DFT results

dibismuth tetroxide (space group No. 15); r²SCAN+rVV10; mean atomic volume 14 Å^3/atom; vs experimental value: volume = 13.98 Å³/atom (diffraction)